{"formula": "Ba4Ga2O7", "sg": "P21/c", "xc": "DFT-r2SCAN", "electronic permittivity": 3.67, "ionic permittivity": 20.0, "refractive index": 1.92, "birefringence": 0.019, "reflectance below the gap": 0.099, "electronic polarisability [Å³ per formula unit]": 25.6}
{"formula": "FeNF2", "sg": "C2/m, monoclinic", "xc": "DFT-HSE06", "electronic permittivity": 1.94, "refractive index": 1.39, "birefringence": 0.107, "reflectance below the gap": 0.027, "electronic polarisability [Å³ per formula unit]": 3.65}
{"formula": "NaGaO2", "sg": "Pna21", "xc": "DFT-HSE06", "electronic permittivity": 2.76, "refractive index": 1.66, "birefringence": 0.017, "reflectance below the gap": 0.062, "electronic polarisability [Å³ per formula unit]": 4.62}
{"formula": "ZnAlPS", "sg": "R3m", "xc": "DFT-r2SCAN", "electronic permittivity": 6.34, "ionic permittivity": 2.84, "refractive index": 2.52, "birefringence": 0.007, "reflectance below the gap": 0.186, "electronic polarisability [Å³ per formula unit]": 12.3}
{"formula": "strontium peroxide", "sg": "Pnma, orthorhombic", "xc": "DFT-HSE06", "electronic permittivity": 2.83, "refractive index": 1.68, "birefringence": 0.142, "reflectance below the gap": 0.065, "electronic polarisability [Å³ per formula unit]": 4.12}
{"formula": "KF·2H2O", "sg": "Pmc21, orthorhombic", "xc": "DFT-HSE06", "electronic permittivity": 1.86, "refractive index": 1.37, "birefringence": 0.012, "reflectance below the gap": 0.024, "electronic polarisability [Å³ per formula unit]": 4.77, "observed": "refractive index 1.35"}
{"formula": "BaNdFe2O5", "sg": "Pmma", "xc": "r2SCAN+U and PBEsol+U", "electronic permittivity": 5.98, "ionic permittivity": 21.8, "refractive index": 2.44, "birefringence": 0.140, "reflectance below the gap": 0.176, "electronic polarisability [Å³ per formula unit]": 18.2}
{"formula": "Sr2BiAlTe5", "sg": "Cmc21, orthorhombic", "xc": "r2SCAN and r2SCAN+rVV10", "electronic permittivity": 9.23, "ionic permittivity": 14.8, "refractive index": 3.04, "birefringence": 0.239, "reflectance below the gap": 0.255, "electronic polarisability [Å³ per formula unit]": 52.8}
{"formula": "PbFCl-type barium hydride chloride", "xc": "DFT-HSE06", "electronic permittivity": 3.34, "refractive index": 1.83, "birefringence": 0.014, "reflectance below the gap": 0.085, "electronic polarisability [Å³ per formula unit]": 7.32}
{"formula": "hafnium(IV) fluoride", "sg": "P42/m, tetragonal", "xc": "DFT-HSE06", "electronic permittivity": 2.50, "refractive index": 1.58, "birefringence": 0.001, "reflectance below the gap": 0.051, "electronic polarisability [Å³ per formula unit]": 4.72, "observed": "HfF4 (C2/c): size of the birefringence 0.04 (at 589 nm)"}
{"formula": "SnV2(PO4)3", "sg": "C2, monoclinic", "xc": "DFT-HSE06", "electronic permittivity": 3.57, "refractive index": 1.89, "birefringence": 0.072, "reflectance below the gap": 0.095, "electronic polarisability [Å³ per formula unit]": 26.0}
{"formula": "RuSiP3O11", "sg": "R-3c", "xc": "r2SCAN and HSE06", "electronic permittivity": 2.86, "ionic permittivity": 2.51, "refractive index": 1.69, "birefringence": 0.000, "reflectance below the gap": 0.066, "electronic polarisability [Å³ per formula unit]": 17.8}
{"formula": "Bi4SiSe7", "sg": "P-3m1, trigonal", "xc": "r2SCAN and r2SCAN+rVV10", "remark": "has imaginary modes", "electronic permittivity": 18.8, "refractive index": 4.33, "birefringence": 1.012, "reflectance below the gap": 0.390, "electronic polarisability [Å³ per formula unit]": 67.5, "highest polar longitudinal frequency [cm-1]": 248}
{"formula": "R-manganese dioxide", "xc": "r2SCAN+U and HSE06", "electronic permittivity": 7.11, "ionic permittivity": 7.71, "refractive index": 2.67, "birefringence": 0.666, "reflectance below the gap": 0.207, "electronic polarisability [Å³ per formula unit]": 4.79, "observed": "MnO2 (pyrolusite, P42/mnm): refractive index 2.4 (at 589 nm)"}
{"formula": "CaAg2ZnF8", "sg": "P-1", "xc": "r2SCAN and HSE06", "electronic permittivity": 2.63, "ionic permittivity": 4.65, "refractive index": 1.62, "birefringence": 0.202, "reflectance below the gap": 0.056, "electronic polarisability [Å³ per formula unit]": 14.4}
{"formula": "GaSe", "sg": "P-6m2", "xc": "DFT-HSE06", "electronic permittivity": 6.66, "refractive index": 2.58, "birefringence": 0.339, "reflectance below the gap": 0.195, "electronic polarisability [Å³ per formula unit]": 7.65, "observed": "electronic permittivity 7.3 (ε, single crystal, in the basal plane, 298 K, near 1 um, interference fringes), refractive index 2.506 (at 1000 nm, along c, Mueller-matrix imaging ellipsometry), size of the birefringence 0.34"}
{"formula": "Ba2Cu2O5", "sg": "Pna21, orthorhombic", "xc": "DFT-r2SCAN", "electronic permittivity": 5.14, "ionic permittivity": 6.20, "refractive index": 2.27, "birefringence": 0.649, "reflectance below the gap": 0.150, "electronic polarisability [Å³ per formula unit]": 21.0}
{"formula": "Li3Sr2C6O6N6F", "sg": "P63/m, hexagonal", "xc": "DFT-HSE06", "electronic permittivity": 2.96, "refractive index": 1.72, "birefringence": 0.250, "reflectance below the gap": 0.070, "electronic polarisability [Å³ per formula unit]": 23.3}
{"formula": "Bi3Te4O10Cl5", "sg": "C2/m, monoclinic", "xc": "DFT-HSE06", "electronic permittivity": 4.84, "refractive index": 2.20, "birefringence": 0.204, "reflectance below the gap": 0.141, "electronic polarisability [Å³ per formula unit]": 54.4}
{"formula": "Hg2ZnS3", "sg": "P3m1, trigonal", "xc": "DFT-HSE06", "electronic permittivity": 6.92, "refractive index": 2.63, "birefringence": 0.051, "reflectance below the gap": 0.202, "electronic polarisability [Å³ per formula unit]": 22.6}
{"formula": "CdCrF6", "sg": "R-3, rhombohedral", "xc": "r2SCAN+U and HSE06", "electronic permittivity": 2.54, "ionic permittivity": 4.33, "refractive index": 1.60, "birefringence": 0.023, "reflectance below the gap": 0.053, "electronic polarisability [Å³ per formula unit]": 8.64}
{"formula": "BaAg2GeSe4", "sg": "I222, orthorhombic", "xc": "DFT-HSE06", "electronic permittivity": 6.62, "refractive index": 2.57, "birefringence": 0.227, "reflectance below the gap": 0.194, "electronic polarisability [Å³ per formula unit]": 32.8}
{"formula": "vacancy-ordered double perovskite rubidium hexachloropalladate", "xc": "r2SCAN and r2SCAN+rVV10", "electronic permittivity": 3.68, "ionic permittivity": 2.09, "refractive index": 1.92, "birefringence": 0.000, "reflectance below the gap": 0.099, "electronic polarisability [Å³ per formula unit]": 26.4}
{"formula": "Ba4CoRe2O12", "sg": "R-3m, rhombohedral", "xc": "r2SCAN+U and HSE06", "electronic permittivity": 4.57, "ionic permittivity": 17.5, "refractive index": 2.14, "birefringence": 0.045, "reflectance below the gap": 0.131, "electronic polarisability [Å³ per formula unit]": 34.0}